DFT results

PET-OMat-S (machine-learned potential) gives PdNi2 [C2/c] (+1.6% biaxial strain in the (010) plane) a volume of 12.6 Å³ per atom.

DFT (PBE) gives Fe2CuNi5 [Pmmm] (-0.5% biaxial strain in the (001) plane) a volume of 11.2 Å³ per atom.

DFT (PBE) gives tetragonal tungsten trioxide [P4/nmm] (uniaxial [110] strain of +1%) a volume of 14.2 Å³ per atom. Experimentally, unstrained WO3 (P4/nmm) has a volume of 13.83 Å³/atom (diffraction).

DFT (r2SCAN) gives NaGa3Al [P6/mmm] a volume of 19.0 Å³ per atom.

DFT (LDA) gives TaMo$_5$ [P2/m] (uniaxial [010] strain of +3%) a volume of 15.5 Å³ per atom.

CHGNet 0.3.0 (machine-learned potential) gives wurtzite AlN [P63mc] (at 6 GPa) a volume of 10.3 Å³ per atom. Measurements on AlN (P63mc) at ambient pressure find a volume of 10.43 Å³/atom (diffraction).

PET-OMat-S (machine-learned potential) predicts that TaNbC2 [P-6] has a volume of 12.3 Å³ per atom.

DFT (PBE) predicts that GeZrN$_2$ [R$\bar{3}$m] has a volume of 13.1 Å³ per atom.

DFT (PBEsol) predicts that PtNiCu [P3m1] has a volume of 12.6 Å³ per atom.

DFT (PBE) gives GaIn$_2$P$_3$ [I$\bar{4}$m2] a volume of 24.5 Å³ per atom.

PBE+U gives MnNiF$_4$ [P$\bar{4}$m2] a volume of 11.9 Å³ per atom.

DFT (PBE) gives ZrAs [Fm-3m] a volume of 20.4 Å³ per atom. In the lab, ZrAs (P63/mmc) shows a volume of 20.16 Å³/atom (diffraction).

DFT (PBEsol) gives TiMoN$_2$ [P3m1] a volume of 11.7 Å³ per atom.

PET-OMAD-S+D3(BJ) (machine-learned potential) predicts that GaAl2As3 [P3m1] (+1.6% uniaxial strain along [1-100]) has a volume of 22.3 Å³ per atom.

rev-vdW-DF2 gives CuGe$_2$Sn$_3$O$_6$ [P4mm] a volume of 16.1 Å³ per atom.

DFT (PBEsol) gives BaCaTi$_2$O$_6$ [I$\bar{4}$2m] (ε$_{biax}$ = +3.6% in the (100) plane) a volume of 12.4 Å³ per atom.

DFT (PBEsol) predicts that cubic antiperovskite Ba$_3$NAs (uniaxial [111] strain of -0.5%) (remark: doubtful: two programs disagree under PBEsol) has a volume of 30.5 Å³ per atom.

DFT (PBE) predicts that trigonal tellurium [P3$_1$21] has a volume of 34.6 Å³ per atom. In the lab, it shows a volume of 33.99 Å³/atom (diffraction).

DFT (PBEsol) predicts that Li$_4$Co$_3$NiO$_8$ [R$\bar{3}$m] has a volume of 8.0 Å³ per atom.

DFT (r2SCAN) predicts that Y$_5$Si$_3$H [P6$_3$/mcm] has a volume of 21.6 Å³ per atom.

MACE-MPA-0 (machine-learned potential) predicts that CuIn$_2$Se$_3$Br [P1] (uniaxial [100] strain of +2%) has a volume of 29.3 Å³ per atom.

DFT (PBEsol) gives LaMnSi$_2$ [Cmcm] (ε$_{biax}$ = -3% in the (100) plane) a volume of 17.3 Å³ per atom. Measurements on unstrained LaMnSi2 (Cmcm) find a volume of 18.86 Å³/atom (293 K, diffraction).

DFT (r2SCAN) gives ordered Ge$_{0.5}$Si$_{0.5}$O$_2$ [Cmmm] (uniaxial [100] strain of +2.4%) a volume of 8.7 Å³ per atom.

PET-OMat-S (machine-learned potential) gives LuNiFeO$_4$ [R3m] (ε$_{biax}$ = -3% in the (0001) plane) a volume of 12.0 Å³ per atom.